Computed values

At the HSE06@PBE level, GeSi5 (I-4m2) shows a calculated band gap of 1.09 eV.
According to PBE, wurtzite AlN (P63mc) (at 6 GPa) has a calculated band gap of 4.25 eV. Experiment gives AlN (adamantine, P63mc) at ambient pressure a band gap of 6.2 eV (300 K).
According to PBE, cubic potassium silicofluoride (Fm-3m) has a calculated band gap of 7.19 eV. When it is measured, the optical gap is 9.6 eV (powder, 7.3 K, exciton peak in synchrotron VUV luminescence excitation spectrum).
At the AM05 level, InNSc3 (Pm-3m) (at the lattice parameters of La3InN) shows a calculated band gap of 0.00 eV.
At the HSE06@PBE level, ordered Mg0.5Zn0.5Se (R-3m) (+3.38% [11-20]/[0001] shear strain) shows a calculated band gap of 1.14 eV.
According to PBE0@PBE, zinc-blende GaAs (F-43m) (-0.5% uniaxial strain along [110]) has a calculated band gap of 1.91 eV. As measured, unstrained GaAs (F-43m) has a band gap of 1.43 eV (bulk).
According to HSE06@PBE, zinc-blende aluminum arsenide (F-43m) (uniaxially strained by -3% along [111]) has a calculated band gap of 1.82 eV. Experimentally, unstrained AlAs (F-43m) has a band gap of 2.17 eV (298 K).
At the HSE03 level, rutile germanium oxide shows a calculated band gap of 3.31 eV. Experiment gives it a band gap of 4.68 eV (rutile).
According to PBEsol, alpha-titanium (P6_3/mmc) (P = 10 GPa) has a calculated band gap of 0.00 eV. As measured, Ti (P63/mmc) at ambient pressure has a band gap of 0 eV (a metal, no gap).
According to PBEsol, rock-salt lithium bromide (Fm-3m) has a calculated band gap of 4.99 eV. In experiments on LiBr (Fm-3m), the band gap is 7.6 eV (rock salt, mostly low-temperature values).
At the PBEsol0 level, B1 rubidium chloride shows a calculated band gap of 6.98 eV. Experiment gives it a band gap of 8.2 eV (NaCl type).
According to LDA (VWN), zinc-blende ZnSe (F-43m) ((001) in-plane biaxial strain of -1%) has a calculated band gap of 1.12 eV. As measured, unstrained ZnSe (F-43m) has a band gap of 2.71 eV (direct).
According to PBE, delta-AuSn (P63/mmc) (+2% biaxial strain in the (11-20) plane) has a calculated band gap of 0.00 eV. Experiment gives unstrained AuSn (B8_1, P63/mmc) a band gap of 0 eV (a metal, no gap).
At the LAK level, B2PSb (R3m) shows a calculated band gap of 0.82 eV.
At the PBE0 level, Ga2AlAs3 (I-4m2) (on the lattice of In2AlAs3) shows a calculated band gap of 1.13 eV.
At the HSE06@PBE level, SnGeO4 (I41/a) shows a calculated band gap of 2.95 eV.